Benchmark for TlP5 (Pmc21)

Volume: calculated: r2SCAN 23.77 Å³/atom | measured: 22.60 Å³/atom (diffraction)